When Bi2Ca in #63 is calculated with PBEsol, the mean atomic volume is 30 Å³ per atom. In the lab, Bi2Ca (Cmcm) shows a volume of 30.82 Å³/atom (diffraction).